Mn₂CoNi (P4/mmm); r²SCAN; formation energy from the elements -0.24 eV per atom
thallium selenite (C2/m); r2SCAN+rVV10; bulk modulus B 20 GPa
ordered Cs₀.₅Rb₀.₅AuO (Fmm2); r²SCAN; theoretical density 6.96 g/cm^3; decomposition energy (negative if stable) 7 meV/atom; crystal binding energy relative to isolated atoms 3.26 eV per atom
K₇CuF₉ (C2/m); r²SCAN; volume per atom 18.0 A^3/atom
Na₃WO₄Cl (P4/nmm); GGA-PBE; volume per atom 17.4 A^3/atom [measured: volume = 16.83 Å³/atom (293 K, diffraction)]
Ca₂CuO₂F₂ (I4/mmm); r²SCAN; maximum local magnetic moment 0.48 Bohr magnetons; net magnetization 0.00 T; ferromagnetic stabilization energy relative to the lowest competing magnetic order -45 meV per magnetic atom
CsFe(SO₄)₂ (P3̄); r2SCAN+U; theoretical density 3.43 g/cm^3; decomposition energy (negative if stable) -42 meV/atom
diplatinum silicide (Fm3̄m); r²SCAN; formation energy from the elements -0.76 eV per atom [measured: Pt2Si (I4/mmm): formation enthalpy = -190 kJ/mol (298.15 K, calorimetry)]
anti-CdCl2-type cesium oxide; evGW0; calculated E_gap 2.14 eV [measured: band gap = 2.0 eV (n-type)]
V₇O₁₂ (P1̄); r2SCAN+U; net spin moment 0.58 μB per atom
B2 zirconium cobalt (Pm3̄m), non-spin-polarized; r²SCAN; formation energy from the elements -0.12 eV per atom [measured: ZrCo (Pm-3m): formation enthalpy = -71.6 kJ/mol (298 K, direct synthesis calorimetry)]
dysprosium metaborate (C2); r2SCAN+rVV10; theoretical density 4.39 g/cm^3
La2Fe2Co12Zn3 (R32); r²SCAN; net spin moment 1.27 μB per atom
SrNiPt2Si2 (Cmmm); r²SCAN; net spin moment 0.03 μB per atom
Rb₂Mn₃S₄ (C222); GGA-PBE; calculated direct band gap 1.39 eV
CsCl-type rubidium bromide (Pm3̄m); AFQMC on cohesion (against r2SCAN+rVV10); AFQMC correction to E_coh -0.04 eV per atom
CaFeO(PO₄) (C2/c); HSE; calculated E_gap 3.42 eV
Li₆CoOF₆ (I4/mmm); r2SCAN+U; calculated E_gap 2.73 eV
CsBiHgTe3 (Cmcm); r2SCAN+rVV10; volume per atom 37.2 A^3/atom
Cs2TlBiBr6 (C2/m); r²SCAN; volume per atom 41.8 A^3/atom
BaSrThO₄ (Cmc2₁); HSE; calculated E_gap 4.31 eV
mercurous sulfate (P2/c); HSE; calculated E_gap 3.19 eV
ordered Sr₀.₅Ca₀.₅MnO₃ (C222₁); r2SCAN+U; formation energy from the elements -2.51 eV per atom
SrCaFe₂O₅ (Pmc2₁); r²SCAN; formation energy from the elements -2.40 eV per atom
RbFeZnP₂ (I4̄m2); r²SCAN; maximum local magnetic moment 3.16 Bohr magnetons; net magnetization 0.00 T; ferromagnetic stabilization energy relative to the lowest competing magnetic order -460 meV per magnetic atom
NaBiO₂ (Ibam); r²SCAN; net spin moment 0.00 μB per atom
CaTcSiO5 (C2/c); r²SCAN; volume per atom 11.8 A^3/atom
Ta₃Mo₃BP₂ (P6̄2m); the learned potential PET-MAD, at its own relaxed structure and not DFT's; MLFF-relaxed volume 14.27 A^3/atom; formation energy of the structure optimised solely with a machine-learnt potential -0.639 eV per atom; E_hull (ML potential only, no DFT relaxation) 42 meV/atom
HfCoGe (Pnma); r²SCAN; net spin moment 0.31 μB per atom
NaCaP (P4/nmm); GGA-PBE; theoretical density 1.82 g/cm^3; crystal binding energy relative to isolated atoms 2.88 eV per atom
Ti₂Cu₄Al (R3̄m); r²SCAN; theoretical density 6.71 g/cm^3; decomposition energy (negative if stable) 35 meV/atom; crystal binding energy relative to isolated atoms 4.29 eV per atom; total density of states (TDOS) at E_F 0.28 per eV per atom
rutile-type beryllium fluoride; r²SCAN; net spin moment 0.00 μB per atom